DFT results

| compound | symmetry | case | theory | remark | result | experimental value |
|---|---|---|---|---|---|---|
| Ti₅Se₄ | I4/m | Na_Ti (7-fold site), 6.67% Na doping | r²SCAN | - | density of electronic states g(E) within roughly 0.4 eV on either side of the Fermi level 0.764 states/eV per atom | - |
| Zr2PdAl3 | R-3m | Hf substituting for Zr, 1 in 8 | r²SCAN | - | density of electronic states g(E) within roughly 0.4 eV on either side of the Fermi level 0.791 states/eV per atom | - |
| ScCu₅Ga₆Si | P1 | middle dopant–dopant configuration | BLYP | doubtful: it includes the strain energy of another functional's geometry | defect pairing energy (negative when pairing is favourable) -0.043 eV | - |
| ZnAl₂SnO₆ | R3 | V_O⁰ (site 1 of 2), 40-atom supercell, referenced to the pure elements | HSE | doubtful: it includes the strain energy of another functional's geometry | formation energy 5.5 eV | - |
| Y₅PtTe₄(110) surface | I4/mmm | 11.9 Å thick | GGA-PBEsol | - | calculated energy gap 0.0 eV | - |
| AgPd₂AuO₄ | P2/m | V_Pd⁰ (4-fold site), 24-atom supercell, referenced to the pure elements | GGA-PBEsol | - | formation energy 2.0 eV | - |
| VSiTe | P4/nmm | sheet, 3 layers | rVV10 | - | density of electronic states g(E) within roughly 0.2 eV on either side of the Fermi level 0.682 states/eV per atom | - |
| Y₄Ag₃Zn(110) surface | P4/mmm | 12.6 Å thick | HISS | - | work function 3.4 eV | - |
| V₃Al | P4/mmm | - | N12-SX | - | density of electronic states g(E) within roughly 0.4 eV on either side of the Fermi level 0.523 states/eV per atom | - |
| RbNaO(100) surface | P4/nmm | 10.1 Å thick | GGA-PBEsol | - | E_vac − E_CBM 1.4 eV | - |
| LiMgPtSb | F4̄3m | - | rMS-RPBEl | - | density of electronic states g(E) within roughly 0.2 eV on either side of the Fermi level 0.118 states/eV per atom | - |
| HfZr₂Rh₃(001) surface | Immm | 14.9 Å thick | r²SCAN | - | work function 3.9 eV | - |
| SrGa₂O₄ | Fd3̄m | - | r²SCAN | - | atomic volume 13 Å3/atom | SrGa2O4 (P21/c): volume 14.42 Å³/atom (diffraction) |
| Ba₂MgPd₄In₃ | C222 | La_Ba, 1 out of 6 | GGA-PBEsol | - | substitutional energy -0.2 eV | - |
| Zr₂Fe₃Ni | R3̄m | Fe_Zr⁰, 24-atom simulation cell | mBEEF | not the ground state | density of electronic states g(E) within roughly 0.4 eV on either side of the Fermi level 0.897 states/eV per atom; spin polarisation near the Fermi level -44.90 %; net spin magnetisation per cell 23.21 Bohr magnetons; maximum atom-resolved spin moment 2.783 Bohr magnetons | - |
| PdSnSe₄ | P2/m | freestanding sheet, 3-layer slab | r2SCAN+rVV10 | - | VBM depth below vacuum 5.6 eV | - |
| K₂TaRuO₆ | Fm3̄m | Nb_Ta, 1 out of 4 | GGA-PBEsol | not the ground state; doubtful | substitutional energy 0.4 eV | - |
| ZrAu₂Ga(110) surface | Fm3̄m | 7.0 Å thick | r²SCAN | - | work function 4.4 eV | - |
| AlPSiS | - | neutral S-on-P antisite in a sheet, 48-atom cell | HSE12s | doubtful: the cell's symmetry or starting geometry may have kept it from a lower structure | calculated max. energy gap near E_F 2.006 eV; net spin magnetisation per cell 1 Bohr magnetons; maximum atom-resolved spin moment 0.062 Bohr magnetons | - |
| BaTlAs(112̄0) surface | P3m1 | 9.2 Å thick | optB88-vdW | - | E_vac − E_CBM 3.0 eV | - |
| Ta₂NiAl₃ | R3̄m | - | r²SCAN | - | atomic volume 15 Å3/atom | - |
| Rb₂Sb₂SSe₃ | P1 | I_Se (site 1 of 3), 1 out of 12 | r²SCAN | - | net spin magnetisation per cell 1 Bohr magnetons; maximum atom-resolved spin moment 0.304 Bohr magnetons | - |
| Pd₅Ag | C2/m | - | optB86b-vdW | - | density of electronic states g(E) within roughly 0.4 eV on either side of the Fermi level 1.504 states/eV per atom | - |
| In₂SbSe | P4/mmm | Sn_In (next to 2 Sb and 4 Se), 1 out of 16 | HSE | doubtful | substitutional energy 0.2 eV | - |